formula	space group	system	experimental value	method	remark	result
cubic Li3Bi	-	-	-	PET-MAD-S 1.6+D3(BJ) (machine-learned potential)	-	mean atomic volume 18.0 Å³ per atom
orthorhombic BaPd	Cmcm	-	-	LDA	-	formation energy -0.50 eV/atom
hexagonal close-packed Ru	-	external pressure of 9 GPa	Ru (P63/mmc) at ambient pressure: longitudinal speed of sound = 6.75 km/s (single crystal); Ru (hcp, P63/mmc) at ambient pressure: C44 = 181 GPa (300 K), Poisson's ratio = 0.25 (298 K, annealed), transverse speed of sound = 3740 m/s; Ru (hexagonal, P63/mmc) at ambient pressure: C13 = 168 GPa (single crystal, 298 K), C33 = 624 GPa (single crystal, 298 K)	PBEsol	-	single-crystal elastic constant C13 223.8 GPa; single-crystal elastic constant C33 776.7 GPa; single-crystal elastic constant C44 222.7 GPa; Voigt-Reuss-Hill Poisson ratio ν_VRH 0.254; aggregate compressional wave velocity V_P 7.381 km s⁻¹; transverse sound velocity v_t of the polycrystalline aggregate 4.241 km s⁻¹
Mg3S2	R32	-	-	LAK	doubtful: it includes the strain energy of another functional's geometry	formation energy -0.71 eV/atom
wurtzite InN	P63mc	(0001) biaxial strain, ε = -3%	unstrained InN (P63mc): band gap = 0.7 eV (approximate)	PBE+D4	-	calculated band-gap energy 0.00 eV
B1 HfC	-	-	-	r²SCAN	-	mean atomic volume 12.5 Å³ per atom
CdCl2-type CdBr2	R-3m	(0001) biaxial strain, ε = +2.4%	unstrained CdBr2 (R-3m): band gap = 4.47 eV	HSE06@PBE	-	calculated minimum direct band gap 3.665 eV
tetragonal TaWAl4	P4/mmm	-	-	PBEsol	-	ρ_0λ along c 15.54 10⁻¹⁶ Ω m²